Calculated properties

vacancy-ordered double perovskite Cs2PtCl6 (Fm-3m), -1.5% (001) biaxial strain; CHGNet 0.3.0 (machine-learned potential); volume 31.3 Å³ per atom [experiment: unstrained Cs2PtCl6 (Fm-3m): volume = 29.35 Å³/atom (diffraction)]
ordered HgS0.625Se0.375 (P3m1), +1.6% [0001] uniaxial strain; Stillinger-Weber (force field); volume 26.4 Å³ per atom
CdHg2Te3 (P3m1); Stillinger-Weber (force field); volume 33.8 Å³ per atom
GaN, +3.6% (11-20) biaxial strain; DFT-PBEsol; volume 12.0 Å³ per atom [experiment: unstrained GaN (P63mc): volume = 11.52 Å³/atom (diffraction)]
Cu2O (Fm-3m); DFT-PBE; volume 11.5 Å³ per atom [experiment: Cu2O (Pn-3m): volume = 12.96 Å³/atom (diffraction)]
ScInN2 (R-3m), +1% biaxial strain in the (10-10) plane; DFT-PBE; volume 12.5 Å³ per atom
TaSiC2 (P63mc), P3m1-ordered, unlike-pair fraction 50%; DFT-PBEsol; volume 12.2 Å³ per atom
ZrSiC2 (P3m1); DFT-PBEsol; volume 13.2 Å³ per atom
K2PtC2 (P-3m1), +4.5% (11-20) biaxial strain; PET-OMat-S (machine-learned potential); volume 26.1 Å³ per atom
CdSe (P63mc); DFT-PBE; volume 29.8 Å³ per atom
YRu3Si2 (P6/mmm), -1.5% (11-20) biaxial strain; MACE-MPA-0 (machine-learned potential); volume 16.1 Å³ per atom
Li2MnTa3O8 (R3m); SevenNet-l3i5 (machine-learned potential); volume 11.9 Å³ per atom
tetrataenite (NiFe), under an applied pressure of 20 GPa; PET-OMat-S (machine-learned potential); volume 9.9 Å³ per atom [experiment: NiFe (P4/mmm) at ambient pressure: volume = 11.49 Å³/atom (diffraction)]
Pt2PdNiSi4 (Pm); DFT-PBE; volume 14.5 Å³ per atom
LiCuH2 (P4/mmm); DFT-PBEsol; volume 7.7 Å³ per atom
Se3Cl2 (P21/c); r²SCAN+D3(BJ); volume 26.2 Å³ per atom
Ga3P2N (Cc), +1% uniaxial strain along [100]; DFT-PBEsol; volume 16.8 Å³ per atom
TaNb3Sb4 (Pmm2); MACE-MPA-0+D3(BJ) (machine-learned potential); volume 20.8 Å³ per atom
B2 ZrCo (Pm-3m); PET-OMat-S (machine-learned potential); volume 16.3 Å³ per atom [experiment: volume = 16.09 Å³/atom (diffraction)]
Cd2SSe (P3m1); PBE+D3(BJ); volume 26.9 Å³ per atom
Na4AuBiS4 (C2/m), -2.4% [010] uniaxial strain; DFT-PBEsol; volume 23.8 Å³ per atom
CdZn5Se3Te3 (P3m1); DFT-PBEsol; volume 26.0 Å³ per atom
tetragonal HfO2; AM05; volume 10.9 Å³ per atom [experiment: HfO2 (P21/c): volume = 11.53 Å³/atom (diffraction)]
perovskite Ti3AlN, +1% [110] uniaxial strain; DFT-PBEsol; volume 13.7 Å³ per atom